DFT results

ferroelectric orthorhombic ZrO2 by r2SCAN → calculated minimum direct band gap 4.514 eV [expt.: ZrO2 (monoclinic, P21/c): smallest direct gap 5.3 eV (electron energy loss spectroscopy)]
ReTiS4 in P-6m2, hexagonal, at 2 GPa by rev-vdW-DF2 → volume per atom 17.5 Å³ per atom
BiMnMg in F-43m, cubic by optB86b-vdW → ΔEf 0.21 eV atom⁻¹
Al2RuLa3O9 in P4/mmm, tetragonal by vdW-DF (remark: doubtful: it includes the strain energy of another functional's geometry) → ΔEf -3.00 eV atom⁻¹
Bi2SrO6 in P-31m, trigonal, uniaxially strained by +1.5% along [0001] by HSE06@PBE → calculated energy band gap 2.80 eV [expt.: unstrained Bi2SrO6 (PbSb2O6 type, P-31m): band gap 1.93 eV]
ordered In0.5Ga0.5As0.5Sb0.5 in Pmm2, orthorhombic, -3% biaxial strain parallel to (001) by PBEsol (remark: without LO-TO splitting) → top zone-centre optical mode 234 cm⁻¹
TaC in P-62m, hexagonal by LDA → elastic stiffness c33 572.8 GPa, elastic stiffness c44 148.8 GPa
BaSrNb2O6 in P4/mmm by r2SCAN → electronic density of states near the Fermi level (within about 0.2 eV) 0.256 states/eV per atom
Li2GeS3 in Cc, monoclinic, [001]–[010] shear strain: +2.25% by PBE+D3(BJ) (remark: doubtful) → average electron effective mass 0.63 m_0
Ga3PAs2 in P3m1, trigonal by GW (G₀W₀@LDA) → calculated energy band gap 1.23 eV
ThSb2 in P4/nmm, tetragonal by PBEsol → electronic density of states near the Fermi level (within about 0.2 eV) 0.391 states/eV per atom, isotropic shear modulus μ (Hill approximation) 32.16 GPa, Young's modulus E in the Hill approximation 85.21 GPa, elastic stiffness c11 127.2 GPa, elastic stiffness c12 77.15 GPa, elastic stiffness c13 55.05 GPa
ordered Ge0.125Si0.875C in Pm, monoclinic by TPSS → orientationally averaged effective hole mass (harmonic average) 0.663 m_0
NaLiIr2O4 in P2/m by PBE → volume per atom 10.9 Å³ per atom
WTe2, nanosheet, both in-plane lattice constants changed by +3% by PBE (remark: without LO-TO splitting) → top zone-centre optical mode 233 cm⁻¹
Co2FeIn in Fm-3m, on the lattice of Co2FeAl by PBE → average electron speed at the Fermi level 5.998 10⁵ m/s, maximum local spin moment 2.725 Bohr magnetons
SnS2 in P4_2/mnm, tetragonal by PBE+D3(BJ) → energy per atom referenced to the I4/m structure 67.04 meV per atom
LaScSi2O7 in C2, at 8 GPa by WC → calculated minimum direct band gap 5.140 eV
Cu2Be in Fd-3m, cubic by PBEsol → theoretical density 6.430 g/cm^3, mean NN distance 2.450 Å, cell parameter a 6.551 Å, ⟨dNN⟩ (Be site, 16-fold coordination) 2.746 Å
WMo2 in Fmmm by rev-vdW-DF2 → electronic density of states near the Fermi level (within about 0.2 eV) 0.548 states/eV per atom, average electron speed at the Fermi level 7.732 10⁵ m/s
Sc3AlO6 in Cm, +1.6% uniaxial strain along [010] by rigid-ion Morse (force field) → energy relative to the unstrained structure 2.195 meV per atom, uniaxial stress σ (positive in tension) 3.819 GPa
Hf3SSe5 in R3, -1% biaxial strain in the (0001) plane by r2SCAN+D3(BJ) → cell parameter a 6.382 Å, cell length c 18.57 Å, theoretical density 7.317 g/cm^3, mean NN distance 2.596 Å, smallest first-neighbour distance of sulfur 2.525 Å, distance from S to its farthest first-shell neighbor 2.525 Å
ordered Ga0.5Al0.5Bi in P3m1, trigonal, under uniaxial strain of -4.5% in the [0001] direction, other dimensions fixed by PBEsol → electronic density of states near the Fermi level (within about 0.2 eV) 0.057 states/eV per atom, energy relative to the unstrained structure 18.53 meV per atom, uniaxial stress σ (positive in tension) -4.252 GPa
HfZrO4 in Pc, -1% biaxial strain in the (100) plane by PBEsol (remark: doubtful) → orientationally averaged effective hole mass (harmonic average) 2.529 m_0
ordered Zr0.5Ti0.5I4 in C2, monoclinic, -1.5% biaxial strain in (100), no Poisson relaxation by r2SCAN+D3(BJ) → energy relative to the unstrained structure 2.387 meV per atom, ⟨σ∥⟩ (tension positive) -0.622 GPa